Within DFT (r2SCAN), monoclinic LuScTa2O8 [P2] is found to have a volume per atom of 12 A^3/atom.
SrI2 [Pnma] (+1.5% uniaxial strain along [100]) was studied in HSE06@PBE, where its calculated minimum direct band gap equals 4.688 eV.
Within DFT (r2SCAN), trigonal AuCuIn2Sn4 [P-3m1] is found to have a unit-cell edge length a of 4.441 Å, a c-axis lattice parameter of 11.71 Å, a mass density of 8.010 g/cm3, a mean nearest-neighbour distance of 2.797 Å, a minimum first-shell distance around Au of 2.825 Å and a d_max from Au to its first coordination shell of 3.032 Å.
SnGe2SiO8 [Pmmm] (-0.75% biaxial strain in the (001) plane) was studied in PBE0@PBE, where its calculated minimum direct band gap equals 4.106 eV.
monoclinic Cd6ZnSTe6 [Cm] (-0.5% isotropic strain within the (100) plane) was studied in DFT-PBEsol, where its unit-cell edge length a equals 14.91 Å, its unit-cell edge length b equals 4.456 Å, its c-axis lattice parameter equals 13.36 Å, its mass density equals 5.779 g/cm3, its mean nearest-neighbour distance equals 2.675 Å and its minimum first-shell distance around Cd equals 2.532 Å.
cubic carbon (C) [Fd-3m] was studied in DFT-PBEsol, where its Hill-averaged shear modulus G_H equals 526.0 GPa, its VRH Young's modulus equals 1136 GPa, its C11 equals 1069 GPa, its C12 equals 141.5 GPa and its C44 equals 572.2 GPa. As measured, it has a shear modulus of 532.6 GPa (diamond, single crystal, GHz-ultrasonic interferometry), a Young's modulus of 1141 GPa (diamond, indenter tip), a C11 of 1076 GPa (diamond, single crystal, 293 K, ultrasonic), a C12 of 125 GPa (cubic, single crystal) and a C44 of 578 GPa (diamond, single crystal, 298 K, adiabatic).
Within DFT (LDA), trigonal SrGeCO [P3m1] is found to have a volume per atom of 16 A^3/atom.
Within DFT (r2SCAN), orthorhombic SnPbZrTiO6 [Imm2] is found to have a directionally averaged hole effective mass (harmonic mean) of 0.623 mₑ.